Calculated properties

3R-copper scandium oxide was studied in PBEsol, where its atomic volume equals 12.6 Å³ per atom. Measurements on it find a volume of 12.75 Å³/atom (diffraction).